{"compound": "2H-CuAlO2", "space_group": "P63/mmc", "method": "r2SCAN0", "ε(0)": 8.0, "measured": "CuAlO2 (R-3m): static permittivity 5.5 (single crystal, along c, polarized infrared reflectance)"}
{"compound": "K3B6O10Cl", "space_group": "R3m", "method": "r2SCANh", "ε(0)": 5.4}
{"compound": "InAlN2", "space_group": "Pna21", "method": "r2SCANh", "ε(0)": 9.8}
{"compound": "Ni2CoP2O8", "space_group": "P21/c", "method": "r2SCAN+U, with HSE06's ε∞", "ε(0)": 6.5}
{"compound": "monoclinic Al2Y4O9", "method": "r2SCAN0", "ε(0)": 12.6}
{"compound": "Ti2CaBaO6", "space_group": "Amm2", "method": "HSE06", "ε(0)": 27.7}
{"compound": "HfZn2O4", "space_group": "C2/m", "method": "r2SCAN0", "ε(0)": 13.4}
{"compound": "Cd2ZnSe3", "space_group": "Imm2", "method": "HSEsol", "ε(0)": 9.3}
{"compound": "pyrochlore Hf2Gd2O7", "method": "r2SCAN, with HSE06's ε∞", "ε(0)": 35.0}
{"compound": "Zn2BaO3", "space_group": "Pna21", "method": "r2SCAN", "ε(0)": 13.6}
{"compound": "HgMgSe2", "space_group": "I-42d", "method": "r2SCAN+rVV10", "ε(0)": 12.7}
{"compound": "SrP", "space_group": "P-62m", "method": "r2SCAN", "ε(0)": 11.3}
{"compound": "ZrHfO4", "space_group": "P21/c", "method": "PBE0", "ε(0)": 27.9, "measured": "Hf0.5Zr0.5O2 (alloy, Pca21): static permittivity 36 (10 nm film, 1 kHz, zero bias, oxygen-rich (10 s ozone dose), ferroelectric, small-signal capacitance)"}
{"compound": "LuZnGaO4", "space_group": "R3m", "method": "r2SCANh", "ε(0)": 12.2}
{"compound": "calcite-type ScBO3", "space_group": "R-3c", "method": "r2SCAN0", "ε(0)": 11.3}
{"compound": "RbNb2PS10", "space_group": "Pc", "method": "HSEsol", "ε(0)": 7.6}